Simulation summary

1. Co16 Ir3 (P-3m1): DFT (r2SCAN) K0 231 GPa
2. Ba1 Ru4 Ta7 (P4/nmm): DFT (r2SCAN) enthalpy of formation -0.2 eV/atom
3. Re4 Si1 Ti3 (Im-3m): DFT (r2SCAN) K0 256 GPa
4. Ag14 Cd6 Ga1 Gd1 Se14 Sn6 Te14 (P1): r2SCAN+rVV10 density ρ 5.95 g/cm^3, signed distance to the hull of all other phases (positive above) 76 meV per atom, E_coh 3.08 eV/atom
5. Ba2Pb4(OH)2S5 (R-3m): vdW-DF3-opt2 vacuum level difference across the freestanding monolayer 0.00 eV
6. B1 Ir1 Pt1(1 0 0) surface (Pnma): r2SCAN+rVV10 electron work function 5.5 eV
7. Ag7 C32 N24 Rh1 (P1): hybrid DFT (HSE06) computed VBM–CBM gap 3.7 eV
8. titanium(IV) nitride (Ti3N4) (Pm-3m): DFT (r2SCAN) largest atom-resolved magnetic moment 0.29 μB, magnetisation μ0M 0.12 T, magnitude of the spin polarization at the Fermi level 58 %, energetic preference for ferromagnetism over the lowest-lying alternative ordering 15 meV per magnetic atom
9. K1 O2 V1 (C2/m): r2SCAN+U largest atom-resolved magnetic moment 1.53 μB, magnetisation μ0M 0.00 T, energetic preference for ferromagnetism over the lowest-lying alternative ordering -15 meV per magnetic atom
10. Ba3 Mo2 O9 (R-3c): hybrid DFT (HSE06) computed minimum direct band gap 4.27 eV, computed band gap in the presence of spin-orbit coupling 4.21 eV
11. Hf2 Ni1 (I4/mcm): DFT (r2SCAN) K0 139 GPa
12. Au3 Hf4 Na5 O12 (P-62m): DFT (r2SCAN) V/N 14 Å^3/atom
13. Rb6Cu3MnTa2Se4S8 (Fddd): hybrid DFT (HSE06) computed VBM–CBM gap 0.9 eV
14. B1 Ge2 Mn6 (Fm-3m): DFT (r2SCAN) density ρ 6.61 g/cm^3, E_coh 3.80 eV/atom, DOS(EF) 0.563 per eV per atom
15. Cd2 Cs1 In13 Li1 Pt8 (P4/nmm): DFT (r2SCAN) magnetic moment per atom 0.0 Bohr magnetons per atom
16. Bi12 O28 Rh1 Ta2 Tc1(0 1 1) surface (P1): DFT (r2SCAN) surface energy 0.5 J m⁻²
17. Ge15P8Te3Br (Pm-3n): r2SCAN+rVV10 enthalpy of formation 0.0 eV/atom
18. FeSi-type RuGe: r2SCANh computed minimum direct band gap 0.68 eV, computed band gap in the presence of spin-orbit coupling 0.51 eV, density ρ 10.21 g/cm^3, signed distance to the hull of all other phases (positive above) -20 meV per atom [measured: band gap 0.15 eV (B20 cubic, ceramic, electrical resistivity)]
19. Ac5 F3 Sb4 (P-1): DFT (r2SCAN) K0 53 GPa
20. La2 S1 Te2 (Cmc21): r2SCAN+rVV10 magnetic moment per atom 0.0 Bohr magnetons per atom
21. Ag1 Cu2 P1 S4 (Pmn21), point defect Ni_Cu: r2SCAN, against HSE06's band edges donor transition level below the conduction band minimum 1.84 eV, acceptor energy level EA measured from the top of the valence band 1.62 eV, energy separation between the deepest defect level and the nearest band edge 0.80 eV, photon energy at the acceptor emission maximum 1.42 eV, classical capture barrier 2.45 eV
22. poitevinite (CuSO4·H2O): DFT (r2SCAN) largest atom-resolved magnetic moment 0.72 μB, magnetisation μ0M 0.00 T, energetic preference for ferromagnetism over the lowest-lying alternative ordering -2 meV per magnetic atom
23. Ag3 F6 In1 (R-3): r2SCAN+rVV10 electron density-of-states effective mass 0.52 m₀, hole density-of-states effective mass 27.43 m₀, smallest vertical gap to the next band up among states near the conduction band edge 2.46 eV, electron effective mass in the lightest direction 0.42 m₀, largest principal value of the conduction-band effective mass tensor 0.59 m₀, energy of the lowest opposite-spin conduction state above the conduction band minimum 0.00 eV
24. two-layer pseudowollastonite (calcium metasilicate): DFT (r2SCAN) V/N 13 Å^3/atom [measured: volume 13.27 Å³/atom (diffraction)]